Simulation summary

Calculations on LaYAl2O6 [No. 155] (-1% uniaxial strain along [0001]) with DFT-PBE yield a mean transverse strain of 0.181 %. With DFT-PBEsol, we obtain for ordered AgLiTa1.5Nb0.5O6 [No. 146] (+1.6% biaxial strain in the (0001) plane) a volume of 11.6 Å³/atom. With DFT-PBEsol, we obtain for ordered HgZnSbBr0.5Cl0.5 [No. 156] a density of states within about 0.2 eV of the Fermi level of 0.188 states/eV per atom. As measured, unstrained Ta2O5 (Amm2) has a band gap of 4.0 eV (powder, diffuse reflectance). Calculations on Ta2O5 [Pmmn] (-1% biaxial strain in the (001) plane) with HSE06@PBE yield a computed smallest direct gap of 4.851 eV. With DFT-PBE, we obtain for KBiZr2O6 [No. 123] (remark: doubtful: it includes the strain energy of another functional's geometry) a formation energy of -2.51 eV/atom. With DFT-PBEsol, we obtain for ordered NiP0.5As0.5 [No. 38] (+4.5% uniaxial strain along [010]) a density of states within about 0.4 eV of the Fermi level of 0.562 states/eV per atom, an energy relative to the unstrained cell of 12.17 meV/atom and a uniaxial stress, positive in tension of 6.720 GPa. With DFT-PBE, we obtain for InAlAsSb [Pmm2] (+3% biaxial strain in the (100) plane, other dimensions held) (remark: doubtful) an energy relative to the unstrained cell of 15.76 meV/atom. With DFT-PBE, we obtain for ordered Sn0.5Si0.5O2 [No. 65] a longest distance from Si to its first shell of neighbours of 1.881 Å. Calculations on ordered Sn0.25Si0.75C [No. 215] (+1% biaxial strain in the (111) plane, other dimensions held) with mBJ+SOC yield a hole mass (harmonic mean over directions) of 0.689 m_e. Calculations on VWSi4 [No. 65] with DFT-r2SCAN yield a volume of 13.0 Å³/atom. With DFT-PBEsol, we obtain for ZnBi [Pbca] (+1.5% biaxial strain in the (001) plane) a longest distance from Bi to its first shell of neighbours of 3.023 Å and a strain normal to the (001) plane of -1.395 %. With DFT-r2SCAN, we obtain for Ga2NAs [No. 156] a volume of 16.7 Å³/atom. Calculations on BaPd2As2 [No. 139] (started as C2/m) with DFT-PBE yield a formation energy of -0.81 eV/atom. Calculations on MgCoCrO4 [No. 62] with PBE+U yield a net magnetic moment of 0.43 μB/atom. Calculations on ScBN2 [No. 123] with DFT-PBE yield a lowest optical phonon at the zone centre (negative if imaginary) of -738.6 cm⁻¹. Calculations on InGaTe3 [No. 155] with DFT-r2SCAN yield a bulk modulus of 50 GPa. With DFT (LDA), we obtain for a two-dimensional structure of WS2 (remark: doubtful) a mean electron effective mass of 0.31 m_e. Calculations on In5BN6 [No. 156] with DFT-PBEsol yield a volume of 13.9 Å³/atom. With DFT-PBEsol, we obtain for hexagonal diamond Sn [No. 194] (-1% biaxial strain in the (11-20) plane) a density of states within about 0.2 eV of the Fermi level of 0.050 states/eV per atom, an energy relative to the unstrained cell of 1.870 meV/atom and a mean in-plane stress, positive in tension of -0.859 GPa. Calculations on ScGaO3 [I4/mcm] with MACE-MPA-0+D3(BJ) (machine-learned potential) yield a formation energy of -2.60 eV/atom. When unstrained SiC (3C (zinc blende), F-43m) is measured, the highest zone-centre phonon is 797.5 cm⁻¹ (292 K, FTIR reflectance). With DFT-PBE, we obtain for zincblende SiC (+1% biaxial strain in the (001) plane) (remark: without LO-TO splitting) a highest zone-center phonon frequency of 764 cm-1. Calculations on PbBi2SnO6 [No. 123] with SevenNet-0 (machine-learned potential) yield a lowest optical phonon at the zone centre (negative if imaginary) of -200.1 cm⁻¹. Calculations on FeAg3 [No. 221] with EAM (force field) (remark: not the ground state) yield a lowest optical phonon at the zone centre (negative if imaginary) of 120.7 cm⁻¹. In the lab, unstrained LiNbO3 (R3c) shows a volume of 10.62 Å³/atom (293 K, diffraction). With CHGNet 0.3.0+D3(BJ) (machine-learned potential), we obtain for LiNbO3 [No. 12] (+0.5% uniaxial strain along [010]) a volume of 11.9 Å³/atom. Calculations on Cd3S2Te [No. 156] (-3% biaxial strain in the (0001) plane) with DFT-r2SCAN yield a volume of 27.5 Å³/atom. Calculations on H2SnWO6 [No. 148] with DFT-PBEsol yield a volume of 8.9 Å³/atom. With DFT-PBE, we obtain for NaLiSc2Se4 [P4/mmm] a volume of 21.1 Å³/atom. With PET-OMat-S (machine-learned potential), we obtain for HfNbGe2Si2 [C2] (+1% uniaxial strain along [010]) an energy relative to the unstrained cell of 0.968 meV/atom and a uniaxial stress, positive in tension of 1.873 GPa. When Sr2SnO4 (Cmce) is measured, the optical gap is 4.6 eV (roughly, at an unstated temperature, by optical absorption). Calculations on Ruddlesden-Popper Sr2SnO4 [No. 139] with DFT-PBE yield a computed smallest direct gap of 2.920 eV. With WC, we obtain for half-Heusler HfNiPb a computed smallest direct gap of 1.141 eV. Calculations on half-Heusler MnNiSb [No. 216] with DFT-r2SCAN (remark: without LO-TO splitting) yield a highest zone-center phonon frequency of 231 cm-1. Calculations on mixed-valence perovskite CsAuBr3 with MACE-MPA-0 (machine-learned potential) yield a volume of 37.9 Å³/atom.